How well do first-principles methods describe Er2Cu(SO4)2(TeO3)2 (P-1)?

Volume. Calculations give 13.09 Å³/atom with r²SCAN and 13.11 Å³/atom with r²SCAN+U. Experiment gives 13.23 Å³/atom (298 K, diffraction).